First-principles data

[PET-OMat-S (machine-learned potential)] rutile SnO2, -2% uniaxial strain along [001]: volume per atom = 12.6 Å3/atom [experiment: unstrained SnO2 (P42/mnm): volume = 11.92 Å³/atom (diffraction)]
[rigid-ion Morse (force field)] ordered Sn0.5Ge0.5O2 (Cmmm): bulk elastic modulus = 247 GPa
[PBE+U] InMnF4 (I4/mcm): largest atomic spin magnetic moment = 3.870 μB
[PBEsol+SOC] Al3PAs2 (Imm2), +1% uniaxial strain along [010]: orientationally averaged effective hole mass (harmonic average) = 0.274 m_0
[DFT (PBEsol)] ordered Zr0.5Ti0.5N (R-3m): electronic DOS in a window of about ±0.2 eV centered on the Fermi energy = 0.388 states/eV per atom, avg. Fermi velocity vF = 6.795 10⁵ m/s, E − E(P-6m2) = -84.27 meV atom⁻¹
[DFT (PBE)] SrRuO3 (Imma), +1.5% biaxial strain in the (001) plane: electronic DOS in a window of about ±0.2 eV centered on the Fermi energy = 0.394 states/eV per atom, spin polarization near EF = -55.17 %, largest atomic spin magnetic moment = 1.065 μB, strain energy = 4.419 meV atom⁻¹, average in-plane normal stress (+ tensile, − compressive) = 3.721 GPa [experiment: unstrained SrRuO3 (Pnma): ordered moment = 1.4 μB (for Ru, neutron powder diffraction)]
[DFT (PBE)] RhCu2Al6 (C2/m): volume per atom = 16.6 Å3/atom
[DFT (PBEsol)] wurtzite MgTe (P6_3mc): bulk elastic modulus = 36 GPa